Computed values

Q: What does GGA-PBE give for Li8MgGe in R-3m?
A: The E_form is -0.15 eV/atom.

Q: What does r2SCAN+U give for Ba12Cr10O25(BO3)2 in R3?
A: The E_form is -2.73 eV/atom.

Q: What does r²SCAN give for Gd2Pt2Pb in P4/mbm?
A: The volume per atom is 22.9 A^3/atom.

Task: estimate the r2SCAN, quasi-harmonic to first order result for LiNb4S8 in R3m.
Answer: αV/3 at 300 K (r2SCAN) 15.4 ×10⁻⁶ K⁻¹, r²SCAN mean coefficient of linear thermal expansion (CLTE) between 300 and 1000 K 16.7 ×10⁻⁶ K⁻¹ and average Grüneisen parameter at 300 K (r2SCAN) 0.70

Q: What does r²SCAN give for Zr5AlSn2 in I4/mcm (remark: the magnetic order is undecided)?
A: The largest local moment is 0.06 μ_B, the magnetisation μ0M is 0.03 T, the modulus of the electron spin polarization P(EF) is 26 % and the lowest energy among non-FM spin configurations, referenced to FM is 0.0 meV per magnetic atom.

Q: What does r²SCAN give for Ni4Be3B in Im-3m?
A: The calculated bandgap energy is 0.00 eV.

Q: What does r2SCAN+rVV10 give for ordered MgBr1.5Cl0.5 in R-3m (without spin polarization)?
A: The volume per atom is 25.4 A^3/atom.

Task: estimate the r2SCAN+U result for Cs4Mo2O7(O2) in P1.
Answer: volume per atom 22.4 A^3/atom

Q: What does r2SCAN+U+V give for Cr2F5 in P-1 (element: Cr)?
A: The mean U_LR (r2SCAN) is 5.37 eV and the average intersite interaction V with the ligands from r2SCAN linear-response theory is 1.11 eV.

Q: What does HSE give for RaBa2Th3O9 in P-3m1?
A: The E_form is -3.34 eV/atom.

When Sr2HoRuO6 (P21/c) is measured, the volume is 13.62 Å³/atom (diffraction).
Task: estimate the r²SCAN result for double perovskite Sr2HoRuO6.
Answer: volume per atom 13.6 A^3/atom

Task: estimate the HSE result for K2AuBi in Cmcm.
Answer: net magnetization 0.00 Bohr magnetons per atom

As measured, SnTe (Fm-3m) has a density of 6.4 g/cm³ (rock salt, 300 K) and a cohesive energy of 568 kJ/mol (heats of formation).
Task: estimate the r2SCAN+rVV10 result for rock-salt SnTe in Fm-3m.
Answer: D_calc 6.45 g cm⁻³, formation energy ΔEcp relative to the most competing phases -55 meV per atom and cohesive energy 3.27 eV/atom

Task: estimate the r²SCAN result for Rb2NaLaAs2 in Ibam.
Answer: E_form -0.89 eV/atom

Task: estimate the GGA-PBE result for Na3AlN2 in Ibam.
Answer: D_calc 2.37 g cm⁻³, formation energy ΔEcp relative to the most competing phases 141 meV per atom and cohesive energy 3.21 eV/atom

Task: estimate the r2SCAN+U result for Mn5O8(OH)2 in Cm.
Answer: E_form -1.76 eV/atom

Task: estimate the r²SCAN result for EuBe2N2 in I4/mcm.
Answer: net magnetization 1.40 Bohr magnetons per atom

Measurements on CuCr2Se3Cl (spinel, Fd-3m) find a saturation moment per atom of 0.629 μB.
Q: What does r²SCAN give for CuCr2Se3Cl in Ima2?
A: The largest local moment is 2.99 μ_B, the magnetisation μ0M is 0.49 T and the lowest energy among non-FM spin configurations, referenced to FM is 10 meV per magnetic atom.

Task: estimate the the learned potential PET-OMat, at its own relaxed structure and not DFT's result for CsSmZrSe4 in C2/m.
Answer: equilibrium volume predicted by a machine-learned interatomic potential 31.57 A^3/atom, formation energy after relaxation with a machine-learned potential only -1.485 eV/atom and energy relative to competing phases after MLIP-only relaxation 101 meV per atom

Task: estimate the r²SCAN result for Nb2MoRh in P4_2/mmc.
Answer: D_calc 9.74 g cm⁻³, cohesive energy 6.17 eV/atom and total DOS at the Fermi energy 1.20 per eV per atom

Task: estimate the r2SCAN+rVV10 result for AcSn2Br7 in C2/c.
Answer: D_calc 4.99 g cm⁻³, formation energy ΔEcp relative to the most competing phases 57 meV per atom and cohesive energy 3.51 eV/atom

Task: estimate the r²SCAN result for YOBr in P4/nmm.
Answer: volume per atom 21.1 A^3/atom

Q: What does r2SCAN+D4 give for GeP in Fm-3m?
A: The net magnetization is 0.00 Bohr magnetons per atom.

Task: estimate the r2SCAN+U result for Li2Mn2O5 in C2/m.
Answer: D_calc 4.01 g cm⁻³ and formation energy ΔEcp relative to the most competing phases 20 meV per atom

Q: What does HSE give for Ga2HfO5 in Cmcm?
A: The calculated direct band gap is 5.28 eV.

Q: What does r²SCAN give for Cu2MgCo3O8 in R-3m?
A: The E_form is -1.36 eV/atom.

Q: What does HSE give for BeAl2S4 in I-4?
A: The calculated bandgap energy is 3.90 eV.

Q: What does HSEsol give for Ag4PbSnTe4 in P-3m1?
A: The E_form is -0.22 eV/atom.

Q: What does GGA-PBE give for CsFeO2 in P41212?
A: The net magnetization is 0.00 Bohr magnetons per atom.

Task: estimate the r2SCAN+rVV10 result for Ba2CoSe4 in P2/m.
Answer: D_calc 4.84 g cm⁻³, formation energy ΔEcp relative to the most competing phases 156 meV per atom and cohesive energy 4.26 eV/atom

Q: What does r2SCAN+rVV10 give for CdZn2F6 in R-3?
A: The net magnetization is 0.00 Bohr magnetons per atom.

Task: estimate the r2SCAN+rVV10 result for RbAuO in I4/mmm.
Answer: E_form -0.93 eV/atom